Computed values

AlSnFe [I4mm, tetragonal], same cell size and shape as FeGaAl; r²SCAN; D(E) averaged from about 0.2 eV below to about 0.2 eV above EF: 0.143 states/eV per atom; spin polarization near the Fermi level: 99.58 %; maximum local spin moment: 1.180 μ_B
ZnPbMg2Te4 [Pm, monoclinic]; HSE; mean bond length between the Pb site and its 4 nearest neighbours: 3.081 Å
GaPb2O3Br [P4/nmm, tetragonal], pressure: 9 GPa; GLLB-SC; mh* (harmonic average over directions): 0.732 m_e
HgCd5S3Se3 [P3m1, trigonal]; r2SCAN+D3(BJ); E_form: -0.67 eV/atom
HfS2 (hafnium disulphide) [P-3m1, trigonal], same cell size and shape as HfSe2; r2SCAN+D3(BJ); average electron effective mass: 0.76 m_e
Sr2CrReO6 [Fm-3m]; r²SCAN (remark: doubtful); computed bandgap energy: 0.00 eV; vs expt.: Sr2CrReO6 (Fm-3m): band gap 0.21 eV (film, optical absorption and electrical transport)
ordered LaAl0.5Ga0.5O3 [R-3, rhombohedral]; QSGW; computed min. direct gap: 6.955 eV; median of the energy distribution of optical transitions: 11.75 eV
Sn3Si6C [Imm2, orthorhombic], (001) in-plane biaxial strain of -0.5%; r²SCAN; a-axis length: 3.887 Å; b-axis length: 3.909 Å; lattice parameter c: 28.46 Å; density: 4.122 g cm⁻³; average nearest-neighbor distance: 2.338 Å; distance from tin to the closest atom in its first coordination shell: 2.297 Å
RhRbCs2O6 [Fm-3m, cubic]; optB88-vdW (remark: doubtful: the average over energy may be far from the value at the Fermi level itself, and can even change the other way); D(E) averaged from about 0.2 eV below to about 0.2 eV above EF: 1.462 states/eV per atom
antiperovskite Co3FeN; PET-OMat-S (machine-learned potential); cell volume per atom: 10.4 Å³/atom
La4Mg3Ge [P4/mmm, tetragonal], (110) in-plane biaxial strain of +0.5%; GGA-PBEsol; computed bandgap energy: 0.00 eV
In2HgPt3 [P4/mmm, tetragonal], (001) in-plane biaxial strain of +1.5%; r²SCAN; a-axis length: 3.108 Å; lattice parameter c: 11.08 Å; density: 15.76 g cm⁻³; average nearest-neighbor distance: 2.836 Å; distance from platinum to the closest atom in its first coordination shell: 2.800 Å; maximum first-shell bond length around platinum: 3.108 Å